Task: estimate the r2SCAN+rVV10 result for hexagonal Cs2W3O12Te in P63, no. 173.
Answer: compression modulus 64 GPa

Task: estimate the vdW-DF2 result for skutterudite Fe4CeP12.
Answer: compression modulus 115 GPa
In the lab, Fe4CeP12 (Im-3) shows a bulk modulus of 162 GPa (filled skutterudite, high-pressure X-ray diffraction).

Q: What does rev-vdW-DF2 give for orthorhombic OsB2?
A: The compression modulus is 315 GPa.
In experiments on it, the bulk modulus is 365 GPa.

Q: What does HSEsol give for rock-salt RbF in Fm-3m, no. 225?
A: The compression modulus is 30 GPa.
As measured, it has a bulk modulus of 26.2 GPa (rocksalt, 293 K).

Task: estimate the revPBE+D3 result for monoclinic LiN3 in C2/m, no. 12.
Answer: compression modulus 41 GPa
When it is measured, the bulk modulus is 19.1 GPa (equation of state).

Q: What does PBE+D3 give for sursassite Mn2Al3Si3O14H3 (remark: D3 may have made this false)?
A: The compression modulus is 137 GPa.

Task: estimate the rVV10 result for B2 NiTi in Pm-3m, no. 221.
Answer: compression modulus 162 GPa
In the lab, it shows a bulk modulus of 140 GPa (B2).

Q: What does optB86b-vdW give for Ti2GaN in P63/mmc?
A: The compression modulus is 166 GPa.
Experimentally, it has a bulk modulus of 189 GPa (anvil cell compression).